DFT results

SrBi (space group Cmcm, No. 63), at 6 GPa / DFT (PBEsol) / a 4.635 Å / b 11.89 Å / unit-cell parameter c 4.510 Å / ρ_calc 7.925 g cm⁻³ / nearest-neighbor distance averaged over all atoms 3.223 Å / minimum first-shell distance around Sr 3.223 Å
10H-ZnS (space group P63mc), started as P63mc (form 1) / DFT (PBEsol) / a 3.783 Å / unit-cell parameter c 30.92 Å / ρ_calc 4.222 g cm⁻³ / nearest-neighbor distance averaged over all atoms 2.317 Å / minimum nearest-neighbour distance for Zn 2.316 Å [experiment: a = 3.824, c = 31.2 Å (wurtzite 10H); ZnS (α (hexagonal), P63mc): density 4.09 g/cm³ (theoretical density)]
layered perovskite strontium orthotitanate, at 6 GPa / DFT (r2SCAN) / a 3.844 Å / unit-cell parameter c 12.45 Å / ρ_calc 5.184 g cm⁻³ / nearest-neighbor distance averaged over all atoms 2.083 Å / minimum first-shell distance around O 1.922 Å / first-shell O bond distance (max.) 1.981 Å [experiment: Sr2TiO4 (I4/mmm) at ambient pressure: density 4.7 g/cm³; Sr2TiO4 (K2NiF4 type, I4/mmm) at ambient pressure: a = 3.88, c = 12.6 Å (X-ray diffraction)]
Be5Sc (space group P6/mmm, No. 191), -1.5% biaxial strain in the (0001) plane / DFT (r2SCAN) / a 4.469 Å / unit-cell parameter c 3.532 Å / ρ_calc 2.447 g cm⁻³ / nearest-neighbor distance averaged over all atoms 2.253 Å / minimum first-shell distance around Be 2.187 Å / first-shell Be bond distance (max.) 2.234 Å [experiment: unstrained Be5Sc (CaCu5 type, P6/mmm): a = 4.55, c = 3.5 Å; unstrained Be5Sc (P6/mmm): density 2.381 g/cm³ (X-ray density)]
Gd2Au6Tl3 (space group R-3c, No. 167) / PBE+U / a 8.648 Å / unit-cell parameter c 24.30 Å
ZrGeSi2O8 (space group C2/m) / DFT (r2SCAN) / a 8.772 Å / b 5.807 Å / unit-cell parameter c 4.425 Å / ρ_calc 5.130 g cm⁻³ / nearest-neighbor distance averaged over all atoms 1.824 Å / β angle of the conventional unit cell 91.80 °
CsKCr4As4 (space group C2/m, No. 12), at 1 GPa / DFT (PBE) / a 16.67 Å / b 3.781 Å / unit-cell parameter c 6.667 Å / ρ_calc 5.478 g cm⁻³ / nearest-neighbor distance averaged over all atoms 2.608 Å / minimum first-shell distance around As 2.420 Å
AlTaO4 (space group Pbcn) / DFT (PBE) / a 4.511 Å / b 11.39 Å / unit-cell parameter c 4.805 Å / ρ_calc 7.313 g cm⁻³ / nearest-neighbor distance averaged over all atoms 1.905 Å / minimum first-shell distance around Al 1.894 Å [experiment: a = 4.473, b = 11.308, c = 4.775 Å (diffraction, on the paper's own axes), density 7.47 g/cm³ (alumotantite)]
α-quartz SiO2 (space group P3221), -1% biaxial strain in the (0001) plane / DFT (PBEsol) / a 4.909 Å / unit-cell parameter c 5.464 Å / ρ_calc 2.625 g cm⁻³ / nearest-neighbor distance averaged over all atoms 1.620 Å / minimum first-shell distance around Si 1.620 Å / first-shell Si bond distance (max.) 1.625 Å [experiment: unstrained SiO2 (α-quartz, P3121): a = 4.914, c = 5.406 Å (300 K), density 2.6 g/cm³ (single crystal)]
ScCdInO4 (space group Imma), -1.5% uniaxial strain along [100] / DFT (PBE) / a 6.376 Å / b 6.550 Å / unit-cell parameter c 9.323 Å / ρ_calc 5.735 g cm⁻³ / nearest-neighbor distance averaged over all atoms 2.164 Å / minimum first-shell distance around In 2.197 Å
LiSrGaP2 (space group I-4m2), -2% uniaxial strain along [110] / DFT (PBEsol) / a 3.868 Å / unit-cell parameter c 12.75 Å / ρ_calc 3.939 g cm⁻³ / nearest-neighbor distance averaged over all atoms 2.588 Å / minimum first-shell distance around Sr 3.189 Å / first-shell Sr bond distance (max.) 3.255 Å
MgZnO2 (space group Pmn21), -1% biaxial strain in the (001) plane / DFT (PBEsol) / a 3.236 Å / b 5.418 Å / unit-cell parameter c 5.615 Å / ρ_calc 4.106 g cm⁻³ / nearest-neighbor distance averaged over all atoms 1.943 Å / minimum first-shell distance around O 1.942 Å
In2TeSe (space group P63mc, No. 186) / r2SCAN+D3(BJ) / a 4.172 Å / unit-cell parameter c 17.42 Å / ρ_calc 5.516 g cm⁻³ / nearest-neighbor distance averaged over all atoms 2.742 Å
SnTiC2 (space group R-3m), -2.4% biaxial strain in the (0001) plane / DFT (PBEsol) / a 3.135 Å / unit-cell parameter c 15.77 Å / ρ_calc 7.078 g cm⁻³ / nearest-neighbor distance averaged over all atoms 2.212 Å / minimum first-shell distance around C 2.187 Å / first-shell C bond distance (max.) 2.288 Å
wurtzite indium arsenide (space group P63mc, No. 186), -1.2% biaxial strain in the (11-20) plane / DFT (LDA) / a 4.231 Å / unit-cell parameter c 6.917 Å / ρ_calc 5.811 g cm⁻³ / nearest-neighbor distance averaged over all atoms 2.597 Å / minimum first-shell distance around In 2.597 Å / first-shell In bond distance (max.) 2.605 Å [experiment: unstrained InAs (F-43m): density 5.68 g/cm³ (300 K); unstrained InAs (wurtzite, P63mc): a = 4.274 Å]
MgZn (space group P63/mmc, No. 194) / DFT (PBEsol) / a 5.224 Å / unit-cell parameter c 8.864 Å / ρ_calc 4.266 g cm⁻³ / nearest-neighbor distance averaged over all atoms 2.741 Å / minimum first-shell distance around Mg 2.706 Å / first-shell Mg bond distance (max.) 3.248 Å
MgZn3O4 (space group Cm, No. 8), -4.5% biaxial strain in the (100) plane / DFT (PBE) / a 22.54 Å / b 3.143 Å / unit-cell parameter c 5.420 Å / ρ_calc 5.066 g cm⁻³ / nearest-neighbor distance averaged over all atoms 1.960 Å / minimum first-shell distance around O 1.941 Å
GaAlO3 (space group R32, No. 155), at 2.5 GPa / DFT (PBE) / a 4.924 Å / unit-cell parameter c 13.31 Å / ρ_calc 5.159 g cm⁻³ / nearest-neighbor distance averaged over all atoms 1.907 Å / minimum first-shell distance around Al 1.881 Å / first-shell Al bond distance (max.) 1.992 Å
Ge3Si3N8 (space group Pm, No. 6), +3% biaxial strain in the (100) plane / DFT (PBE) / a 7.814 Å / b 3.115 Å / unit-cell parameter c 8.160 Å / ρ_calc 4.042 g cm⁻³ / nearest-neighbor distance averaged over all atoms 1.795 Å / minimum first-shell distance around Ge 1.852 Å
Sc2O3 (scandium oxide) (space group C2/m, No. 12), -2.4% uniaxial strain along [001] / DFT (r2SCAN) / a 11.97 Å / b 3.179 Å / unit-cell parameter c 6.615 Å / ρ_calc 3.827 g cm⁻³ / nearest-neighbor distance averaged over all atoms 2.033 Å / minimum first-shell distance around Sc 2.007 Å [experiment: unstrained Sc2O3 (Ia-3): density 3.88 g/cm³]
W4Se5S3 (space group Cm, No. 8), -1.2% biaxial strain in the (100) plane / PBE+D3(BJ) / a 25.86 Å / b 3.193 Å / unit-cell parameter c 5.520 Å / ρ_calc 9.125 g cm⁻³ / nearest-neighbor distance averaged over all atoms 2.451 Å / minimum first-shell distance around W 2.394 Å
TaVSe5 (space group Pm), +1% biaxial strain in the (001) plane / PBE+D3(BJ) / a 6.461 Å / b 3.802 Å / unit-cell parameter c 8.497 Å / ρ_calc 5.314 g cm⁻³ / nearest-neighbor distance averaged over all atoms 2.315 Å / minimum first-shell distance around V 2.205 Å
W5GeSi9 (space group Imm2, No. 44), -1.2% uniaxial strain along [010] / DFT (PBEsol) / a 3.226 Å / b 15.90 Å / unit-cell parameter c 7.875 Å / ρ_calc 10.23 g cm⁻³ / nearest-neighbor distance averaged over all atoms 2.594 Å / minimum first-shell distance around W 2.583 Å
ZrMoSiGe (space group Pmmm, No. 47), at 12 GPa / DFT (r2SCAN) / a 3.470 Å / b 3.947 Å / unit-cell parameter c 4.509 Å / ρ_calc 7.740 g cm⁻³ / nearest-neighbor distance averaged over all atoms 2.628 Å / minimum first-shell distance around Mo 2.628 Å